{"formula": "MgZnC2N4", "sg": "R-3m", "case": "1 + 1 superlattice", "xc": "HSE06 hybrid DFT", "m_e* [m₀]": 0.77}
{"formula": "ordered CaAlGaSn0.5Ge0.5", "sg": "No. 35", "case": "periodic 2/2 multilayer", "xc": "r2SCAN meta-GGA", "E_f [eV per atom]": -0.22}
{"formula": "wurtzite gallium nitride", "sg": "No. 186", "observed": "C44 105 GPa (single crystal, 300 K), Poisson's ratio 0.18 (single crystal, 298 K), microindentation hardness 10.2 GPa (wurtzite), longitudinal speed of sound 7.8 km/s (from the single-crystal elastic constants), transverse speed of sound 4.444 km/s (single crystal, average of measured single-crystal elastic constants), Debye temperature 600 K (298 K)", "xc": "GGA-PBEsol", "C44 [GPa]": 92.11, "Poisson's ratio (Voigt–Reuss–Hill average)": 0.259, "estimated Vickers hardness (empirical correlation) [GPa]": 16.34, "longitudinal wave velocity of the polycrystalline aggregate [km s⁻¹]": 7.374, "polycrystalline shear wave velocity [km s⁻¹]": 4.205, "Θ_D (elastic) [K]": 618.9}
{"formula": "DyCuOSe", "sg": "No. 129", "xc": "r2SCAN meta-GGA", "highest spin magnetic moment among all atomic sites [μB]": 4.787}
{"formula": "HfSc2Au", "sg": "No. 123", "xc": "GGA-PBEsol", "theoretical band gap [eV]": 0.00}
{"formula": "FeCoPt2Ni2", "sg": "No. 187", "case": "periodic 2/2 multilayer", "xc": "GGA-PBEsol", "E_f [eV per atom]": -0.05}
{"formula": "Ru2SiGe", "sg": "R-3m", "case": "4 + 4 superlattice", "xc": "PET-MAD-S 1.6 (machine-learned potential)", "average volume per atom [Å^3/atom]": 13.0}
{"formula": "W2CoIr", "sg": "No. 51", "case": "periodic 2/2 multilayer", "xc": "GGA-PBEsol", "E_f [eV per atom]": -0.12}
{"formula": "CaCuAuSn2", "sg": "No. 13", "case": "periodic 2/2 multilayer", "xc": "r2SCAN meta-GGA", "average bond length from Cu to its 6 closest atoms [Å]": 2.642, "average bond length from Au to its 6 closest atoms [Å]": 2.752}
{"formula": "ordered InBr0.5Cl0.5", "sg": "No. 47", "case": "periodic 3/3 multilayer", "xc": "HSE06 hybrid DFT", "theoretical band gap [eV]": 1.98}
{"formula": "Mg2PdAl", "sg": "No. 194", "xc": "r2SCAN meta-GGA", "lattice constant a [Å]": 4.395, "lattice constant c [Å]": 8.602, "density [g cm⁻³]": 4.200, "nearest-neighbor distance averaged over all atoms [Å]": 2.694, "average bond length from Pd to its 11 closest atoms [Å]": 2.805}
{"formula": "AlGaTe3", "sg": "No. 25", "case": "periodic 2/2 multilayer", "xc": "HSE06 hybrid DFT", "median energy of optical excitations [eV]": 5.367}
{"formula": "ordered KAlSe0.5S1.5", "sg": "No. 8", "xc": "GGA-PBEsol", "E_f [eV per atom]": -1.17}
{"formula": "RbO", "sg": "Cmce", "observed": "Rb2O2 (Immm): formation enthalpy -472 kJ/mol (298 K)", "xc": "GGA-PBEsol", "E_f [eV per atom]": -1.09}
{"formula": "WIr2Pt2", "sg": "No. 85", "case": "periodic 2/2 multilayer", "xc": "r²SCAN-L", "remark": "doubtful: it includes the strain energy of another functional's geometry", "E_f [eV per atom]": -0.18}
{"formula": "Au2Ga", "sg": "No. 139", "observed": "Au2Ga (Cmc21): volume 16.81 Å³/atom (diffraction)", "xc": "PET-OMAD-S (machine-learned potential)", "remark": "doubtful: it relaxed to a cell whose proportions differ from the given one's by over 8%", "average volume per atom [Å^3/atom]": 16.9}
{"formula": "Ti4Zn2ON", "sg": "No. 38", "case": "periodic 1/1 multilayer", "xc": "SevenNet-0 (machine-learned potential)", "average volume per atom [Å^3/atom]": 12.7}
{"formula": "tantalum nitride (TaN)", "sg": "No. 194", "observed": "TaN (hexagonal): formation enthalpy -251 kJ/mol, or -1.3 eV/atom (298 K)", "xc": "r2SCAN meta-GGA", "E_f [eV per atom]": -1.24}
{"formula": "Y2BiO2", "sg": "I4/mmm", "xc": "GGA-PBEsol", "DOS within ~0.4 eV of E_F [states/eV per atom]": 0.121}
{"formula": "MnCu4ZnInGa", "sg": "No. 123", "case": "periodic 1/1 multilayer", "xc": "r2SCAN meta-GGA", "DOS within ~0.4 eV of E_F [states/eV per atom]": 0.302, "spin polarization near the Fermi level [%]": -19.23, "highest spin magnetic moment among all atomic sites [μB]": 3.805}
{"formula": "Zr3Au2In", "sg": "P4/mmm", "xc": "PET-MAD-S 1.6 (machine-learned potential)", "E_f [eV per atom]": -0.47}
{"formula": "ordered NdIn0.5Al0.5", "sg": "No. 123", "xc": "DFT-LDA", "magnetic moment per atom [Bohr magnetons per atom]": 1.77}
{"formula": "PdPtTe2", "sg": "No. 187", "case": "periodic 2/2 multilayer", "xc": "r2SCAN meta-GGA", "E_f [eV per atom]": -0.28}
{"formula": "Cr2Mn3Al", "sg": "No. 123", "xc": "optB86b-vdW", "average volume per atom [Å^3/atom]": 11.2}